DFT results

## rhombohedral Al7Pb (space group R-3m)
r²SCAN results
theoretical VBM–CBM gap: 0.00 eV

## orthorhombic HfO4Te (space group Cmmm)
HSE06@PBE results
theoretical VBM–CBM gap: 2.28 eV

## willemite-II Si3N4 (space group I-43d)
GGA-PBEsol results
mean atomic volume: 9.6 A^3/atom
lab value: Si3N4 (P63/m): volume = 10.42 Å³/atom (diffraction)

## orthorhombic Si4TaTi (space group Amm2)
PET-OMat-S (machine-learned potential) results
mean atomic volume: 14.7 A^3/atom

## orthorhombic Ge2HfTi (space group Pmmn)
revPBE results
remark: doubtful: it includes the strain energy of another functional's geometry
E_form: -0.44 eV/atom

## NiAs-type molybdenum mononitride, +0.5% biaxial strain parallel to (0001)
PBE+rVV10L results
mean atomic volume: 10.1 A^3/atom
lab value: unstrained MoN (P63mc): volume = 10.01 Å³/atom (diffraction)

## orthorhombic Mn2Nb2ScTa (space group Imm2)
RPBE results
remark: doubtful: it includes the strain energy of another functional's geometry
E_form: 0.04 eV/atom

## BaZrAl8 (space group C2/m), +3.6% uniaxial strain along [010]
MACE-MPA-0 (machine-learned potential) results
mean atomic volume: 21.0 A^3/atom